Formula; Space group; Case; Theory; Remark; Result; experimental value
ZnHgTeSe; P3m1, trigonal; -; Stillinger-Weber (force field); -; incompressibility 55 GPa; -
3R-WS2; R3m, rhombohedral; atomically thin sheet, layer count 5; vdW-DF-cx; doubtful; ionization energy 5.09 eV; WS2 (R3m): ionisation energy = 5.74 eV (film, 1 layer)
Cd3STe2; P31m, trigonal; -; HSE06@PBE; -; calculated Eg 1.05 eV; -
LaYNb2O8; P2; -; r2SCAN; -; "theoretical density 5.767 g/cc; average distance from each atom to its closest neighbor 1.982 Å; a-axis length 5.197 Å; cell length b 5.575 Å; cell parameter along the c axis 5.410 Å; cell angle beta (conventional cell) 95.85 °"; -
TaLuO4; C2/m, monoclinic; -; PBE; doubtful; orientationally averaged effective hole mass (harmonic average) 6.988 m_e; -
AlInO3; R32, rhombohedral; N_O (next to 2 Al and 2 In), 16.7% N doping; PBEsol; -; net μ_spin per cell 1 μ_B; -
alpha-quartz SiO2 (0001) surface; P3221, trigonal; 11.0 Å thick layer; RPBE; -; calculated smallest direct gap 3.852 eV; bulk SiO2 (P42/mnm): optical gap = 8.75 eV (single crystal, 290 K, optical absorption threshold)
Ge2CrWTe6; -; sheet; revPBE; -; net magnetic moment μ 0.52 Bohr magnetons per atom; -
SiGe7; P-43m; -; PBE; -; heat of formation 0.01 eV atom⁻¹; -
Ti4ZrN5; Immm, orthorhombic; -; PET-MAD-S 1.6 (machine-learned potential); -; volume per atom 10.1 Å³/atom; -
rock-salt AgCl (001) surface; -; 11.2 Å thick layer; HSE06; -; ionization energy 6.62 eV; AgCl (Fm-3m): ionisation energy = 6 eV (photoemission threshold)
Zr2S3Se; P3m1, trigonal; neutral Se_S (site 1 of 3), 24 atoms/cell; HSE06; -; "calculated largest Eg near the Fermi energy 1.028 eV; calculated HOMO-LUMO gap 1.028 eV"; -
LuYO3; P3m1, trigonal; -; PBE; -; calculated smallest direct gap 4.104 eV; -
PbS; -; atomically thin sheet; WC; -; "calculated largest Eg near the Fermi energy 1.541 eV; calculated HOMO-LUMO gap 1.541 eV"; -
Mo2AsP; Pmc21; (010) surface, 12.8 Å film; PBE; -; "average distance from each atom to its closest neighbor 2.439 Å; film thickness t from the outermost nuclear positions 11.43 Å; minimum nearest-neighbour distance 2.337 Å"; -
In2SbBi; P4mm; sheet, 1 layer; PBE+D3(BJ); -; "average distance from each atom to its closest neighbor 2.979 Å; thickness between the outermost atoms 3.857 Å; a-axis length 4.589 Å"; -